* hexagonal diamond Si (P6<sub>3</sub>/mmc), -1.5% biaxial strain in the (0001) plane: MACE-MPA-0 (machine-learned potential) (remark: without LO-TO splitting) maximum zone-center phonon frequency (no LO-TO splitting) 438 cm-1; vs measured: unstrained Si (4-layer polytype, P63/mmc): highest zone-centre phonon = 516 cm⁻¹ (powder, Raman at room temperature)
* rock-salt CsI, -3% biaxial strain in the (001) plane: HSE06@PBE calculated E<sub>g</sub>^dir 5.019 eV; vs measured: unstrained CsI (Pm-3m): band gap = 6.2 eV
* rhombohedral ordered LiTa<sub>0.5</sub>Nb<sub>0.5</sub>O<sub>3</sub> (R-3): PBE hole effective mass (harmonic mean over directions) 1.747 mₑ
* YTaO4 (P-4m2), at 2.5 GPa: PBEsol V/N 11.1 Å³ per atom; vs measured: YTaO4 (P2/c) at ambient pressure: volume = 12.22 Å³/atom (diffraction)
* monoclinic VGaS<sub>2</sub>Se<sub>2</sub> (Pm): PBE+D3(BJ) formation energy from the elements -0.55 eV per atom
* tetragonal Zn<sub>4</sub>Mn<sub>3</sub>Mo (P4/mmm): r2SCAN calculated bandgap 0.00 eV
* monoclinic W<sub>2</sub>InAgO<sub>8</sub> (P2/c), -2.4% biaxial strain in the (001) plane, other dimensions held: PBE0@PBE calculated bandgap 4.40 eV; vs measured: W2InAgO8 (P2/c): band gap = 3.12 eV (nanostructure, UV-vis diffuse reflectance)
* cubic RhNaO<sub>2</sub> (Fd-3m): revPBE minimum optical phonon frequency ω<sub>min</sub> at the Γ point (imaginary modes negative) 166.7 cm-1
* hexagonal GaBNP (P-6m2), -0.5% biaxial strain in the (0001) plane: PET-OMat-S+D3(BJ) (machine-learned potential) strain energy 1.399 meV/atom, average in-plane normal stress (+ tensile, − compressive) -2.887 GPa
* rhombohedral CoRuSi<sub>4</sub> (R-3m): PET-OMat-S (machine-learned potential) (remark: without LO-TO splitting) maximum zone-center phonon frequency (no LO-TO splitting) 335 cm-1
* WVZr<sub>2</sub>Se<sub>8</sub>, 2D sheet, +3.6% biaxial strain in its plane: r2SCAN (remark: not the ground state) calculated bandgap 0.00 eV
* rhombohedral ordered In<sub>0.5</sub>Ga<sub>0.5</sub>P (R3m), on the lattice of InGaAs2: PBEsol (remark: doubtful: the gap is so narrow that the bands may be crossed or inverted) calculated bandgap 0.11 eV; vs measured: unstrained In0.5Ga0.5P (CuPt-ordered, R3m): band gap = 1.8 eV (298 K, spontaneously ordered sample, approximate value)
* hexagonal ordered W<sub>0.5</sub>Mo<sub>0.5</sub>S<sub>2</sub> (P-6m2), +1% biaxial strain in the (0001) plane: GFN1-xTB (tight binding) (remark: doubtful: it relaxed to a cell whose proportions differ from the given one's by over 8%) strain energy 2.273 meV/atom, average in-plane normal stress (+ tensile, − compressive) 2.070 GPa
* tetragonal CdLi<sub>2</sub>SiSe<sub>4</sub> (I-4), +2.4% biaxial strain in the (001) plane: PBEsol hole effective mass (harmonic mean over directions) 0.798 mₑ, strain energy 2.456 meV/atom, average in-plane normal stress (+ tensile, − compressive) 0.688 GPa
* cubic Ga<sub>3</sub>Y (Pm-3m): PBE density of electronic states g(E) within roughly 0.2 eV on either side of the Fermi level 0.408 states/eV per atom, arithmetic mean of the Voigt and Reuss shear moduli 37.50 GPa, modulus of elasticity (Hill average) 94.72 GPa, elastic stiffness c11 115.8 GPa, elastic stiffness c12 41.96 GPa, elastic stiffness c44 37.89 GPa
* rhombohedral MoTaS<sub>4</sub> (R3m): r2SCAN+rVV10 (remark: doubtful: it includes the strain energy of another functional's geometry) formation energy from the elements -1.14 eV per atom
* hexagonal PdTe: MACE-MPA-0 (machine-learned potential) minimum optical phonon frequency ω<sub>min</sub> at the Γ point (imaginary modes negative) 55.93 cm-1
* rhombohedral CdSnSeTe (R3m): PBEsol V/N 26.6 Å³ per atom
* monoclinic ordered Na<sub>0.5</sub>Li<sub>0.5</sub>MnTe<sub>2</sub> (Pm): PBEsol density of electronic states g(E) within roughly 0.2 eV on either side of the Fermi level 0.463 states/eV per atom, degree of spin polarisation around E<sub>F</sub> 54.80 %, largest local magnetic moment (spin contribution) 4.034 μB
* hexagonal ordered MnSe<sub>0.5</sub>Te<sub>0.5</sub> (P-6m2): LDA (remark: without LO-TO splitting) maximum zone-center phonon frequency (no LO-TO splitting) 186 cm-1
* beta-tridymite SiO2 (P63/mmc), +2.25% shear strain between [0001] and [1-100]: HSE06@PBE calculated bandgap 7.13 eV; vs measured: unstrained SiO2 (hexagonal, P3121): band gap = 8.9 eV (direct)
* cubic InKCs<sub>2</sub>I<sub>6</sub> (Fm-3m), +1.2% biaxial strain in the (001) plane: PBEsol V/N 47.8 Å³ per atom
* tetragonal PbCd<sub>7</sub> (P4/mmm): PBE minimum optical phonon frequency ω<sub>min</sub> at the Γ point (imaginary modes negative) 37.38 cm-1
* FeCoGa2 (P4/mmm): PBEsol density of electronic states g(E) within roughly 0.2 eV on either side of the Fermi level 0.739 states/eV per atom, average electron speed at the Fermi level 2.680 10⁵ m/s, degree of spin polarisation around E<sub>F</sub> -50.85 %, largest local magnetic moment (spin contribution) 0.487 μB